| compound | symmetry | system | functional | remark | result | expt. |
|---|---|---|---|---|---|---|
| Ca4Ni4Ge3 | Cmcm | c > b > a | r2SCAN | - | cell parameter a 4.152 Å; unit-cell parameter b 10.347 Å; unit-cell edge length c 19.676 Å | - |
| NdGaO3 perovskite | - | orthorhombic Pnma, fully relaxed, pseudocubic setting with a ≤ b ≤ c | LDA | this method missed its lab check | a-axis lattice constant 3.818 Å; unit cell parameter b 3.833 Å; cell parameter along the c axis 3.833 Å; V/f.u. 56.08 Å³ | - |
| 16-formula-unit anatase TiO2 supercell with 1 Ce substituted for Ti | - | stress-free, space group C2, the ideal anatase cell's axes a ≤ b | LDA | not checked against measurements | a-axis lattice constant 3.768 Å; unit cell parameter b 3.768 Å; cell parameter along the c axis 9.641 Å; V/f.u. 34.23 Å³ | - |
| cation-codoped polar orthorhombic HfO2 containing Gd (6.25% of cation sites) and Ta (6.25% of cation sites) | - | relaxed lattice parameters and positions (zero stress), one Hf28Gd2Ta2O64 SQS, no configurational averaging | HSE06 | not checked against measurements | a-axis lattice constant 5.258 Å; b-axis lattice parameter 5.053 Å; unit-cell edge c 5.079 Å | - |
| GaN:Ca (rock salt, 6.25 cation% Ca, 2.08% of N sites vacant for charge compensation) | - | relaxed lattice parameters and positions (zero stress), one Ga45Ca3N47 SQS, no configurational averaging | LDA | not checked against measurements | a-axis lattice constant 4.265 Å | - |
| YVB4 | Pbam | c < a < b setting | r2SCAN | - | cell parameter a 6.003 Å; unit-cell parameter b 11.620 Å; unit-cell edge length c 3.440 Å | - |
| GaN:Sc (16.7 cat%), layered hexagonal structure with the layers fixed flat | - | relaxed lattice parameters and positions (zero stress), one Ga40Sc8N48 SQS, no configurational averaging | r2SCAN | - | a-axis lattice constant 3.379 Å; unit-cell edge c 4.640 Å | - |
| Zn-Ti co-doped wurtzite AlN with 8.33% Zn and 8.33% Ti on the cation sites | - | (0001) film, εxx = εyy = -3%, single SQS cell (Al40Zn4Ti4N48) | PBEsol | not checked against measurements | a-axis lattice constant 3.050 Å; unit-cell edge c 5.099 Å | - |
| AlN constrained to the flat-layered hexagonal structure with Sc (41.7% of total cations) segregated to every second cation layer along [0001] | - | Al28Sc20N48 periodic cell, no epitaxial constraint, relaxed lattice | r2SCAN+rVV10 | - | a-axis lattice constant 3.480 Å; unit-cell edge c 4.308 Å | - |
| C15 LaRh2 | - | - | r2SCAN | - | cell parameter a 7.652 Å | a = 7.64 Å (experimental value quoted from earlier work) |
| Pd2B | Pnnm | c < a < b setting | r2SCAN | - | cell parameter a 4.709 Å; unit-cell parameter b 5.136 Å; unit-cell edge length c 3.147 Å | a = 4.692, b = 5.127, c = 3.11 Å (diffraction, on the paper's own axes) |
| superlattice built from repeated rutile TiO2/HfO2 (001) bilayers | - | 7 and 1 cation planes in turn, stress-free, space group Pmna, the ideal rutile cell's axes a ≤ b | PBEsol | not checked against measurements | a-axis lattice constant 4.630 Å; unit cell parameter b 4.630 Å; cell parameter along the c axis 2.978 Å; V/f.u. 31.91 Å³; maximum deviation of the cell angles from 90° 0.6 deg | - |
| cation-codoped polar orthorhombic HfO2 containing Y (6.25% of cation sites) and Nb (6.25% of cation sites) | - | (001) film, εxx = εyy = 0%, single SQS cell (Hf28Y2Nb2O64) | r2SCAN | not checked against measurements | a-axis lattice constant 5.257 Å; b-axis lattice parameter 5.043 Å; unit-cell edge c 5.072 Å | - |
| polar orthorhombic (Pca21) Hf0.5Zr0.5O2 with Sc on 3.12% of the cation sites and Ta on 3.12% of the cation sites | - | stress-free, one quasi-random Hf15Zr15ScTaO64 cell | r2SCAN+rVV10 | not checked against measurements | a-axis lattice constant 5.245 Å; b-axis lattice parameter 5.033 Å; unit-cell edge c 5.058 Å | - |
| ZnO:Mg (66.7 cat%), layered hexagonal structure with the layers fixed flat | - | on a wurtzite-phase (0001) template at +2% epitaxial strain, single quasirandom Mg32Zn16O48 supercell | PBEsol | not checked against measurements | a-axis lattice constant 3.332 Å; unit-cell edge c 4.433 Å | - |
| TiO2 (anatase, 8 f.u.) with Nd on 1 of the Ti sites and F on 1 of the O sites | - | stress-free Cm phase, most stable arrangement tested, ideal anatase frame with a ≤ b | PBEsol | not checked against measurements | a-axis lattice constant 3.772 Å; unit cell parameter b 3.792 Å; cell parameter along the c axis 10.244 Å; V/f.u. 36.63 Å³; maximum deviation of the cell angles from 90° 1.3 deg | - |
| polar orthorhombic (Pca21) HfO2 with uncompensated vacancies on 3.12% of the O sites | - | (111) film at 0% biaxial strain, Hf32O62 cell | LDA | not checked against measurements | a-axis lattice constant 5.181 Å; b-axis lattice parameter 4.974 Å; unit-cell edge c 4.976 Å | - |
| A15 Nb3Si | - | - | r2SCAN | the lattice has imaginary phonons at 295 K in one or more functionals | cell parameter a 5.099 Å | a = 5.091 Å (A15) |
| wurtzite GaN with 16.7% La on the cation sublattice | - | (0001) film, εxx = εyy = +2%, single SQS cell (Ga40La8N48) | r2SCAN+rVV10 | not checked against measurements | a-axis lattice constant 3.379 Å; unit-cell edge c 5.256 Å | - |
| polar orthorhombic (Pca21) HfO2 with Gd on 12.5% of the cation sites, Ge on 6.25% of the cation sites and compensating vacancies on 3.12% of the O sites | - | stress-free, one quasi-random Hf26Gd4Ge2O62 cell | LDA | not checked against measurements | a-axis lattice constant 5.182 Å; b-axis lattice parameter 5.040 Å; unit-cell edge c 5.052 Å | - |
| polar orthorhombic (Pca21) HfO2 with La on 6.25% of the cation sites, Ce on 3.12% of the cation sites and compensating vacancies on 1.56% of the O sites | - | stress-free, one quasi-random Hf29La2CeO63 cell | r2SCAN+rVV10 | not checked against measurements | a-axis lattice constant 5.268 Å; b-axis lattice parameter 5.057 Å; unit-cell edge c 5.112 Å | - |
| rock salt AlN with compensating vacancies on 2.08% of the cation sites and compensating vacancies on 2.08% of the N sites | - | Al47N47 periodic cell, no epitaxial constraint, relaxed lattice | PBEsol | - | a-axis lattice constant 4.051 Å | - |
| Nb5Pd4P4 | I4/m | - | r2SCAN | - | cell parameter a 10.385 Å; unit-cell edge length c 3.621 Å | a = 10.306, c = 3.637 Å (X-ray diffraction) |
| polar Pca2₁ HfO2 containing Ni on 6.25% of cation sites together with compensating O-site vacancies on 3.12% of O sites | - | relaxed lattice parameters and positions (zero stress), one Hf30Ni2O62 SQS, no configurational averaging | r2SCAN+rVV10 | not checked against measurements | a-axis lattice constant 5.209 Å; b-axis lattice parameter 5.017 Å; unit-cell edge c 5.057 Å | - |